When monoclinic Co3Ir7 (space group C2/m) is calculated with r²SCAN (remark: metallic, and in good metals electrons carry most of the heat), the B/G is 1.76, the longitudinal elastic wave velocity (v_l) is 5.31 km s⁻¹, the speed of sound (transverse waves) is 3.02 km s⁻¹, the mean sound speed is 3.36 km s⁻¹, the Debye temperature is 421 K and the theoretical minimum κ_L is 1.1 W/(m·K).
When LaCuO3 (space group Ama2) is calculated with HSE, the theoretical E_g (direct) is 2.67 eV and the theoretical band gap including spin-orbit coupling is 2.41 eV.
We ran r²SCAN+U on monoclinic Sr3BiMn2Ti2O12 (space group C2/m) and found that its hydrostatic pressure coefficient of the energy gap is 1.6 meV/GPa, its theoretical bandgap volume deformation potential α_V is -0.30 eV, its theoretical slope of the minimum direct gap vs. ln(V/V_0) is -0.52 eV, its d(log moment)/d(log volume) is 0.41 and its bulk modulus is 182 GPa.
We ran r²SCAN on monoclinic Na2Sc2TcO6 (space group C2/m) and found that its m_e* is 4.60 m_0.
We ran r²SCAN with spin–orbit coupling on triclinic C11H15N3OS (space group P-1) and found that its VB spin splitting is 0.00 meV, its spin-splitting parameter α of the valence band is 0.00 eV Å, its spin splitting of the conduction band is 0.00 meV and its spin-splitting strength α in the conduction band is 0.00 eV Å.
When orthorhombic Ba3(BO3)2 (barium orthoborate) (space group Pnnm) is calculated with r²SCAN, the electron effective mass m_e* along the c direction is 0.55 m_0, the effective mass of electrons along the crystallographic a axis is 0.67 m_0 and the m_e* along b is 0.79 m_0.
We ran r²SCAN on rhombohedral Ra3Ta2O8 (space group R-3m) and found that its energy spacing of the two uppermost valence bands is 0.00 eV.
When tetragonal Sr3AsBrCl2 (space group P4/mmm) is calculated with r²SCAN+rVV10, the average atomic basin volume of strontium from Bader analysis is 19.8 Å3, the average atomic basin volume of arsenic from Bader analysis is 46.0 Å3, the average atomic basin volume of bromine from Bader analysis is 42.6 Å3 and the average atomic basin volume of chlorine from Bader analysis is 37.8 Å3.
When cubic ScZrFeCu (space group F-43m) is calculated with r²SCAN, the absorption cross section per unit volume of a small sphere in water from 400 to 700 nm is 19 μm²/μm³ and the absorption cross section per unit volume of a small sphere in water from 700 to 1350 nm is 6.4 μm²/μm³.
We ran r²SCAN on rhombohedral Ca2CoIr3 (space group R-3m) and found that its net magnetic moment μ is 0.3 μB/atom.
We ran r²SCAN+U on monoclinic Na3NiGa2O6 (space group C2/m) and found that its b-axis hole mass m_h,b is 12 m_0, its hole eff. mass (10° from ab-plane normal) is 18 m_0 and its m_h at 10° to [100] is 30 m_0.
We ran r²SCAN on α-silicon nitride (space group P31c) and found that its hydrostatic pressure coefficient of the energy gap is 8.8 meV/GPa, its theoretical bandgap volume deformation potential α_V is -2.10 eV, its theoretical slope of the minimum direct gap vs. ln(V/V_0) is -2.07 eV and its bulk modulus is 240 GPa. Experimentally, it has a bulk modulus of 248 GPa (α, polycrystal).
We ran r²SCAN on orthorhombic LaSc2NiRh2Sn3 (space group Amm2) and found that its maximum ρλ over the transport axes is 47.9 ×10⁻¹⁶ Ω m².
When monoclinic C3H4EuN4O3 (space group P2_1/c) is calculated with HSE, the theoretical bandgap energy is 2.8 eV.
We ran r²SCAN on filled skutterudite TbRu4P12 and found that its unscreened free-electron (Drude) plasma energy is 1.62 eV, its lowest-energy plasmon is 21.83 eV, its onset of interband transitions is 0.32 eV, its solar-weighted absorptance of an optically thick sample is 58 %, its visible transmittance T_vis at a film thickness of 10 nm is 27 % and its interband ε_2 averaged over 800–2500 nm is 7.5.
We ran r²SCAN on cubic MgZrNiZn (space group F-43m) and found that its real part of the dielectric constant at a wavelength of 633 nm is 2.6 and its ε_2 at 633 nm is 13.
When ScVPd6 (space group P4/mmm) is calculated with r²SCAN, the average atomic basin volume of scandium from Bader analysis is 9.8 Å3, the average atomic basin volume of vanadium from Bader analysis is 10.2 Å3 and the average atomic basin volume of palladium from Bader analysis is 16.8 Å3.
When tetragonal ZrRh5In2 (space group I4/mmm) is calculated with r²SCAN, the average partial charge on zirconium by Bader partitioning is 1.78 e, the average partial charge on rhodium by Bader partitioning is -0.60 e and the average partial charge on indium by Bader partitioning is 0.61 e.
When orthorhombic BiGa2OF7 (space group Imm2) is calculated with r²SCAN, the modulus of rigidity (G) is 18.1 GPa, the Young's modulus is 49.9 GPa, the Poisson ratio is 0.38, the density ρ is 5.30 g/cm³, the bulk modulus is 65.2 GPa and the universal anisotropy index A^U is 25.
We ran r²SCAN on orthorhombic NaEuTiNbO6F (space group Imma) and found that its energy separation between the spin-up and spin-down valence band maxima is 0.05 eV and its energy separation between the spin-up and spin-down conduction band minima is 2.87 eV.
We ran r²SCAN on orthorhombic CuScSn2S5 (space group Cmc2_1) and found that its average atomic basin volume of copper from Bader analysis is 13.6 Å3, its average atomic basin volume of scandium from Bader analysis is 10.2 Å3, its average atomic basin volume of tin from Bader analysis is 20.9 Å3 and its average atomic basin volume of sulfur from Bader analysis is 27.1 Å3.
We ran r²SCAN on trigonal Cs3AgHg2F9 (space group P-3m1) and found that its average partial charge on cesium by Bader partitioning is 0.92 e, its average partial charge on silver by Bader partitioning is 1.19 e, its average partial charge on mercury by Bader partitioning is 1.32 e and its average partial charge on fluorine by Bader partitioning is -0.73 e.
We ran r²SCAN+U shifted to the HSE06 gap on beta-cobalt pyroarsenate and found that its long-wavelength refractive index is 1.86, its electronic part of the relative permittivity (ε_el) is 3.45, its refractive index at a wavelength of 589 nm is 1.89, its Δn (long-wavelength limit) is 0.020, its birefringence Δn at 589 nm is 0.022 and its reciprocal dispersive power is 35.
We ran r²SCAN on orthorhombic RuAs (ruthenium arsenide) (space group Pnma) and found that its ruthenium electric field gradient (V_zz) is 6.59 ×10²¹ V/m², its (V_xx − V_yy)/V_zz at the Ru site is 0.69, its Ru quadrupolar coupling constant C_Q (absolute value) is 73.3 MHz, its position of the highest-frequency peak in the ruthenium NQR spectrum is 20.4 MHz, its arsenic electric field gradient (V_zz) is -11.0 ×10²¹ V/m² and its (V_xx − V_yy)/V_zz at the As site is 0.34.
We ran r²SCAN on orthorhombic NaBi3O4Cl2 (space group Amm2) and found that its mean atomic volume is 19 Å³ per atom.
When Gd2YMg3RhIr2 (space group Amm2) is calculated with r²SCAN, the Mg–Rh nearest-neighbor distance is 2.69 angstrom, the Mg–Ir nearest-neighbor distance is 2.80 angstrom, the Gd–Ir nearest-neighbor distance is 2.98 angstrom and the Y–Ir nearest-neighbor distance is 2.99 angstrom.
We ran r²SCAN+rVV10 on rhombohedral RbAg2Zn2Br7 (space group R32) and found that its valence-band hole effective mass within the ab plane is 0.97 m_0.
When PdCuZn2 (space group P4/mmm) is calculated with r²SCAN, the 4d-projected local density of states at the Fermi level per eV per palladium atom is 0.23, the 3d-projected local density of states at the Fermi level per eV per copper atom is 0.12 and the 3d-projected local density of states at the Fermi level per eV per zinc atom is 0.008.
When monoclinic C6H4AgNO2 (space group P2_1/c) is calculated with r²SCAN+rVV10, the occupation n_2p per N atom is 3.6, the DOS-weighted average of E − E_VBM over occupied N 2p states is -5.27 eV, the occupation n_1s per H atom is 0.7 and the DOS-weighted average of E − E_VBM over occupied H 1s states is -6.45 eV.
When tetragonal Y3Pt12Sb (space group P4/mmm) is calculated with r²SCAN, the unscreened free-electron (Drude) plasma energy is 3.04 eV, the lowest unscreened intraband plasma energy over electric-field directions is 2.51 eV, the lowest-energy plasmon is 12.94 eV, the solar-weighted absorptance of an optically thick sample is 44 %, the visible transmittance T_vis at a film thickness of 10 nm is 14 % and the bandwidth of hyperbolic dispersion is 0.00 eV.
When tetragonal MgTa2O6 (magnesium tantalate) (space group P4_2/mnm) is calculated with r²SCAN shifted to the HSE06 gap, the ordinary refractive index at 589 nm is 2.12 and the index of refraction along c at a wavelength of 589 nm is 2.21. In the lab, MgTa2O6 (P42/mnm) shows a refractive index of 2.07 (in the basal plane, direct focusing in a polarizing microscope) and a refractive index of 2.18 (along c, direct focusing in a polarizing microscope).
When monoclinic HgIBr3 (space group C2/m) is calculated with r²SCAN+rVV10, the interband contribution to ε_2 at 3 eV is 1.8 and the interband contribution to ε_2 at 5 eV is 1.9.